First-principles data

Formula  Space group  System  Theory  Remark  Highest-frequency Γ mode without LO–TO splitting [cm^-1]  expt.
wurtzite boron phosphide  P63mc, #186  +1% uniaxial strain along [11-20]  r2SCAN  without LO-TO splitting  813  unstrained BP (zinc blende, F-43m): highest zone-centre phonon = 794 cm⁻¹ (300 K, Raman scattering)
tetragonal beryllium acetylide  P42/mnm, #136  -  BEEF-vdW  without LO-TO splitting  1942  -
cubic ordered Sn0.625Si0.375  P-43m, #215  -  PET-OMat-S (machine-learned potential)  without LO-TO splitting  316  -
hexagonal barium magnesium chloride Ba2MgCl6  P-62m, #189  -  r2SCAN+D3(BJ)  without LO-TO splitting  260  -
YScCu4  C2/m  -  PET-OMat-S (machine-learned potential)  without LO-TO splitting  250  -
monoclinic ordered MgGeP1.5Sb0.5  C2, #5  -  PET-OMat-S+D3(BJ) (machine-learned potential)  without LO-TO splitting  378  -
rhombohedral ordered In0.25Ga0.75P0.5Sb0.5  R3m, #160  -  PET-OMAD-S (machine-learned potential)  without LO-TO splitting  344  -
tetragonal TiTaCu intermetallic  P4/nmm, #129  -  PBEsol  without LO-TO splitting  259  -
Fe2CuAl3  P4/mmm  -1.5% uniaxial strain along [110]  PET-OMat-S (machine-learned potential)  without LO-TO splitting  348  -
monoclinic barium scandium copper telluride BaScCuTe3  P21/m, #11  -  r2SCAN  without LO-TO splitting  228  -
ScPdP  F-43m  -  LDA  without LO-TO splitting  274  -
rhombohedral Al4ZnSb4S  R3m, #160  +1.12% shear strain between [0001] and [1-100]  r2SCAN  without LO-TO splitting  438  -
ε-Ag3Sn  Pmmn  +2% biaxial strain in the (001) plane  MACE-MPA-0 (machine-learned potential)  without LO-TO splitting  126  -
tetragonal CaIn4Zn2 intermetallic  I4/mmm, #139  -  MACE-MPA-0 (machine-learned potential)  without LO-TO splitting  184  -
rhombohedral Zr3S2Se4  R3, #146  +2% uniaxial strain along [0001], other dimensions held  GFN1-xTB (tight binding)  doubtful: it relaxed to a cell whose proportions differ from the given one's by over 8%; without LO-TO splitting  256  -
trigonal RuCu3Ni2 intermetallic  P3m1, #156  -  r2SCAN  without LO-TO splitting  285  -
LaNi4Zn  Cmmm  on the lattice of LaPd4Zn  MACE-MPA-0 (machine-learned potential)  without LO-TO splitting  165  -
rhombohedral ordered In0.5Ga0.5P0.25As0.75  R3m, #160  +1% biaxial strain in the (10-10) plane  r2SCAN  without LO-TO splitting  322  -
tetragonal CaLa2Ga3 intermetallic  P4/mmm, #123  -1.2% uniaxial strain along [001]  r2SCAN  without LO-TO splitting  183  -
triclinic Mg3CaP2N6  P1, #1  -  PBEsol  without LO-TO splitting  999  -
CdZnSn2As4  I-4  -  r2SCAN  without LO-TO splitting  232  -
monoclinic ordered CdSe0.25Te0.75  Pm, #6  -0.5% biaxial strain in the (001) plane  PBEsol  without LO-TO splitting  176  -
HgScAu2Si2  P-6m2  +4.5% biaxial strain in the (0001) plane, other dimensions held  PET-OMAD-S (machine-learned potential)  without LO-TO splitting  259  -
cubic tungsten germanide WGe  P213, #198  -3% uniaxial strain along [111]  PBEsol  without LO-TO splitting  314  -
orthorhombic magnesium orthogermanate  Cmc21, #36  on the lattice of Mg2SiO4  r2SCAN  without LO-TO splitting  820  unstrained Mg2GeO4 (Fd-3m): highest zone-centre phonon = 777 cm⁻¹ (powder, Raman)
ZnInGaSe2STe  P1  -  r2SCAN  without LO-TO splitting  320  -
B1 tantalum carbide  -  +1.5% uniaxial strain along [111]  N12  without LO-TO splitting  587  -
hexagonal VZn2 intermetallic  P6/mmm, #191  -  PBEsol  not the ground state; doubtful; without LO-TO splitting  274  -
BeCu2Cl4  I-42m  -  GFN1-xTB (tight binding)  without LO-TO splitting  550  -
YGeNO2  Imma  -  PBEsol  without LO-TO splitting  766  -
tetragonal magnesium gallium phosphide MgGaP  P4/nmm, #129  -  HSE06  without LO-TO splitting  361  -
Al6P5As  C222  -  PBEsol  without LO-TO splitting  443  -